formula & space group & case & functional & remark & mean atomic volume [Å³/atom] & expt. \\
\hline
chalcopyrite ZnGeN₂ & - & -1% biaxial strain in the (001) plane & PET-OMat-S+D3(BJ) (machine-learned potential) & - & 11.3 & unstrained ZnGeN2 (Pna21): volume 11.40 Å³/atom (diffraction) \\
MgHgZn₂Se₄ (magnesium mercury zinc selenide) & P-4m2 & -3% biaxial strain in the (001) plane & DFT (PBEsol) & - & 24.2 & - \\
V4GaSn & P4/mmm & - & DFT (r2SCAN) & - & 14.7 & - \\
La2SeSF2 & Imm2 & - & DFT-LDA & - & 19.6 & - \\
In1 S1 Si1 Te2 & C2 & - & r2SCAN+D3(BJ) & - & 28.3 & - \\
Cd1 Se4 Te1 Zn4 & Imm2 & at 2 GPa & r2SCAN+rVV10 & - & 23.9 & - \\
intermetallic W₈Hg & I4/mmm & +3.6% uniaxial strain along [001] & DFT (r2SCAN) & - & 16.6 & - \\
Br1 H3 Si1 & Cmc2₁ & at 4 GPa & DFT-LDA & doubtful: it relaxed to a cell whose proportions differ from the given one's by over 8% & 12.4 & - \\
intermetallic TiNiGa & I4mm & - & DFT (r2SCAN) & - & 13.5 & TiNiGa (P-62m): volume 14.08 Å³/atom (diffraction) \\
Ga3 Rh3 Ti3 V2 W1 & Imm2 & - & MACE-MPA-0 (machine-learned potential) & - & 14.4 & - \\
Pt₅GaP (platinum gallium phosphide) & P4/mmm & -3% uniaxial strain along [110] & rMS-RPBEl & - & 14.7 & - \\
Ca₂Sc₂O₅ (calcium scandium oxide) & P4/mmm & - & SCAN+rVV10 & - & 13.5 & - \\
Be₂Cd₃Se₅ (beryllium cadmium selenide) & R3m & - & hybrid DFT (HSE06) & - & 24.0 & - \\
intermetallic LaPt₂Au & C2/m & - & DFT (PBEsol) & - & 18.9 & - \\
intermetallic NiCu₄ & I4/m & - & DFT (r2SCAN) & - & 11.2 & - \\
ordered Hf₀.₇₅Zr₀.₂₅C & P-6m2 & - & PET-MAD-S 1.6 (machine-learned potential) & - & 12.6 & - \\
TaAl3 & Pm-3m & - & PET-OMAD-S (machine-learned potential) & - & 15.6 & TaAl3 (I4/mmm): volume 15.75 Å³/atom (293 K, diffraction) \\
intermetallic HfIr₃ & Pm-3m & at 2 GPa & hybrid DFT (HSE06) & - & 15.1 & HfIr3 (Pm-3m) at ambient pressure: volume 15.23 Å³/atom (diffraction) \\
Hg1 S6 Se1 Zn6 & R3m & - & DFT (PBEsol) & - & 20.4 & - \\
V6NbMo & Amm2 & - & MACE-MPA-0 (machine-learned potential) & - & 14.3 & - \\
LiInTe2 & P-3m1 & - & SOGGA11-X & - & 27.6 & - \\
C2 Si1 Ti1 & P-4m2 & - & DFT-LDA & - & 11.4 & - \\
As2 Ba1 Bi1 & C2/m & - & CAM-B3LYP & - & 32.5 & - \\
B3 MgTe & - & +1.6% biaxial strain in the (001) plane & optB88-vdW & - & 35.0 & unstrained MgTe (P63mc): volume 33.00 Å³/atom (diffraction) \\
ordered Ge₀.₂₅Si₀.₇₅ & P-4m2 & -1.5% biaxial strain in the (001) plane & Tersoff (force field) & - & 20.3 & - \\
Be₂C₃ (beryllium carbide) & Pnnm & - & MACE-MPA-0+D3(BJ) (machine-learned potential) & doubtful: it relaxed to a cell whose proportions differ from the given one's by over 8% & 8.0 & - \\
Ti₂TaNbC₄ (titanium tantalum niobium carbide) & Pmmm & - & hybrid DFT (HSE06) & - & 10.5 & - \\
RbMgAgTe₂ (rubidium magnesium silver telluride) & I-4m2 & - & DFT-LDA & - & 29.2 & - \\
Rh4Sn3Pb5 & P-43m & +1.2% uniaxial strain along [110] & SevenNet-l3i5 (machine-learned potential) & - & 24.1 & - \\
GeSiO4 & Cmmm & - & MACE-MPA-0 (machine-learned potential) & - & 8.9 & - \\
Bi1 Ga1 In4 P4 & Imm2 & - & optB86b-vdW & - & 27.0 & - \\
intermetallic HfPdIn₂ & P4/mmm & - & PET-MAD-S 1.6 (machine-learned potential) & - & 19.3 & - \\